Q: What does DFT-LDA give for delta-WN [P-6m2] (-0.8% axial strain in the [1-100] direction)?
A: The lowest q = 0 optical phonon frequency ν<sub>opt</sub> (minus sign if imaginary) is 500.1 cm⁻¹.

Task: estimate the PBE+D3(BJ) result for ordered Hf<sub>0.5</sub>Ti<sub>0.5</sub>S<sub>2</sub> [P2/m] (+0.75% shear, axes [010] and [001]).
Answer: lowest q = 0 optical phonon frequency ν<sub>opt</sub> (minus sign if imaginary) -76.67 cm⁻¹

Task: estimate the DFT (PBE) result for Al<sub>2</sub>GaN<sub>3</sub> [Immm] (-1% biaxial strain parallel to (001)).
Answer: lowest q = 0 optical phonon frequency ν<sub>opt</sub> (minus sign if imaginary) 185.4 cm⁻¹, mean electronic dielectric constant ε<sub>∞</sub> 5.942 and directionally averaged long-wavelength refractive index 2.438
When Al2GaN3 (alloy, P63mc) is measured, the refractive index is 2.176 (film, in the basal plane, prism coupling at 632.8 nm).

Q: What does PET-OMat-S (machine-learned potential) give for WTiLi<sub>2</sub>O<sub>6</sub> [R3]?
A: The lowest q = 0 optical phonon frequency ν<sub>opt</sub> (minus sign if imaginary) is 151.6 cm⁻¹.

Q: What does DFT (PBE) give for SrSi2 [P-3m1]?
A: The lowest q = 0 optical phonon frequency ν<sub>opt</sub> (minus sign if imaginary) is 146.8 cm⁻¹.

Q: What does DFT (PBEsol) give for 2H-GaAs?
A: The lowest q = 0 optical phonon frequency ν<sub>opt</sub> (minus sign if imaginary) is 55.87 cm⁻¹.

Task: estimate the PET-OMat-S (machine-learned potential) result for Ag<sub>6</sub>NBr<sub>3</sub> [Fm-3m].
Answer: lowest q = 0 optical phonon frequency ν<sub>opt</sub> (minus sign if imaginary) -37.33 cm⁻¹

Task: estimate the SevenNet-l3i5 (machine-learned potential) result for MoNbN<sub>2</sub> [P3m1].
Answer: lowest q = 0 optical phonon frequency ν<sub>opt</sub> (minus sign if imaginary) 78.93 cm⁻¹

Task: estimate the DFT (PBEsol) result for Cd3HgSTe3 [Pmm2].
Answer: lowest q = 0 optical phonon frequency ν<sub>opt</sub> (minus sign if imaginary) 23.12 cm⁻¹

Q: What does PET-MAD-S 1.6+D3(BJ) (machine-learned potential) give for GaAl3N4 [P3m1]?
A: The lowest q = 0 optical phonon frequency ν<sub>opt</sub> (minus sign if imaginary) is 136.0 cm⁻¹.

Q: What does PET-MAD-S 1.6 (machine-learned potential) give for GaIn<sub>5</sub>N<sub>5</sub>Sb [P3m1]?
A: The lowest q = 0 optical phonon frequency ν<sub>opt</sub> (minus sign if imaginary) is 17.82 cm⁻¹.

Q: What does DFT (PBEsol) give for α-GeTe [R3m] (-1% biaxial strain in the (0001) plane)?
A: The lowest q = 0 optical phonon frequency ν<sub>opt</sub> (minus sign if imaginary) is 85.03 cm⁻¹.

Task: estimate the SevenNet-l3i5 (machine-learned potential) result for NiBiO<sub>3</sub> [R3c] (remark: doubtful: it relaxed to a cell whose proportions differ from the given one's by over 8%).
Answer: lowest q = 0 optical phonon frequency ν<sub>opt</sub> (minus sign if imaginary) -437.5 cm⁻¹

Task: estimate the PET-MAD-S 1.6 (machine-learned potential) result for ordered Ga<sub>0.5</sub>Al<sub>0.5</sub>N [R3m] ((0001) in-plane biaxial strain of +3%, no out-of-plane cell relaxation).
Answer: lowest q = 0 optical phonon frequency ν<sub>opt</sub> (minus sign if imaginary) 189.9 cm⁻¹

Task: estimate the PET-OMAD-S (machine-learned potential) result for ordered Hg<sub>0.5</sub>Zn<sub>0.5</sub>Se [R3m].
Answer: lowest q = 0 optical phonon frequency ν<sub>opt</sub> (minus sign if imaginary) 31.30 cm⁻¹

Task: estimate the PET-OMat-S (machine-learned potential) result for Ag<sub>2</sub>Co<sub>3</sub>Tm [P6/mmm].
Answer: lowest q = 0 optical phonon frequency ν<sub>opt</sub> (minus sign if imaginary) -45.38 cm⁻¹